PET-OMAD-S (machine-learned potential) run on HfZr5N6 in C2/m finished: energy of formation = -1.97 eV per atom
PBEsol+D3(BJ) run on rhombohedral TlAlPAs in R3m, no. 160 finished: mean electron mass = 0.04 electron masses
Stillinger-Weber (force field) run on Hg4CdTe5 in Imm2 finished: shear modulus (Hill average) = 15.43 GPa, Young's modulus (Hill average) = 41.28 GPa, Poisson's ratio (Hill average) = 0.338, longitudinal speed of sound in a polycrystal = 2.870 km/s, transverse speed of sound in a polycrystal = 1.421 km/s, elastic Debye temperature = 147.0 K [lab value: Hg0.8Cd0.2Te (alloy, F-43m): Young's modulus = 48.1 GPa (single crystal, (111) face, Bridgman-grown)]
DFT (PBE) run on orthorhombic Na5LiS6 in Amm2, no. 38, at 2 GPa (remark: without LO-TO splitting) finished: top optical phonon = 460 cm⁻¹
PBE+D3(BJ) run on trigonal Re2SSeTe2 in P3m1, no. 156 finished: energy of formation = -0.01 eV per atom
DFT-LDA run on HfTiO4 in P21/c finished: volume = 11.1 Å³ per atom
r2SCAN meta-GGA run on NiAs-type MgTe finished: hole mass (harmonic mean over directions) = 0.336 m_e
HSE03 run on ScInN2 in R-3m, -4.5% uniaxial strain along [0001] finished: calculated smallest direct gap = 3.604 eV
DFT (PBE) run on rhombohedral YSc2In2N5 in R3m, no. 160, -0.75% uniaxial strain along [1-100] finished: volume = 12.7 Å³ per atom
PET-OMat-S (machine-learned potential) run on trigonal TiCo6Pb3Si3 in P3m1, no. 156 finished: energy of formation = 0.06 eV per atom
r2SCAN meta-GGA run on CuGaSSe in Cc, +1.2% biaxial strain in the (100) plane finished: hole mass (harmonic mean over directions) = 0.340 m_e
HSE06@PBE run on periclase (MgO), +3% biaxial strain in the (001) plane, other dimensions held finished: calculated smallest direct gap = 5.874 eV [lab value: unstrained MgO (magnesia, Fm-3m): band gap = 7.8 eV]
PET-OMAD-S (machine-learned potential) run on trigonal GeSn2SSe2 in P3m1, no. 156 finished: energy of formation = -0.37 eV per atom
MACE-MPA-0 (machine-learned potential) run on AgCrS2 in C2/m, +1.2% biaxial strain in the (001) plane (remark: doubtful) finished: energy relative to the unstrained cell = 3.262 meV/atom, mean in-plane stress, positive in tension = 1.478 GPa
DFT (PBEsol) run on MgTe2 in P63/mmc finished: volume = 32.3 Å³ per atom [lab value: MgTe2 (Pa-3): volume = 28.89 Å³/atom (diffraction)]
SevenNet-l3i5 (machine-learned potential) run on orthorhombic CoNiSn8 in C222, no. 21 finished: volume = 23.0 Å³ per atom
SevenNet-0 (machine-learned potential) run on Lu2NbVO8 in I-4 finished: volume = 11.9 Å³ per atom
GFN1-xTB (tight binding) run on cubic SnSi3C4 in P-43m, no. 215, +1.6% uniaxial strain along [111] finished: calculated band gap = 2.07 eV
DFT (PBE) run on alpha-quartz SiO2 in P3221, no. 154, -0.75% biaxial strain in the (11-20) plane finished: calculated smallest direct gap = 6.238 eV [lab value: unstrained SiO2 (P42/mnm): optical gap = 8.75 eV (single crystal, 290 K, optical absorption threshold)]
r2SCAN meta-GGA run on trigonal InGaP2 in P3m1, no. 156, +4.5% biaxial strain in the (0001) plane finished: lowest optical phonon at the zone centre (negative if imaginary) = 49.58 cm⁻¹
PBE+D3(BJ) run on 1T-HfS2, +1% biaxial strain in the (0001) plane finished: strain normal to the (0001) plane = -0.406 %
DFT (PBEsol) run on PtCo7Ge7Si in Cm, -1% biaxial strain in the (010) plane finished: lattice constant a = 11.94 Å, lattice constant b = 6.548 Å, lattice constant c = 5.283 Å, density = 9.195 g/cm³, mean distance to the nearest neighbour = 2.312 Å, shortest distance from Co to its first shell of neighbours = 2.283 Å
r2SCAN meta-GGA run on rhombohedral VNbCN in R3m, no. 160, -2.4% biaxial strain in the (0001) plane finished: volume = 9.7 Å³ per atom
PBEsol0 run on rhombohedral NiBi2PbO6 in R3, no. 146 finished: largest spin moment on one atom = 1.695 μB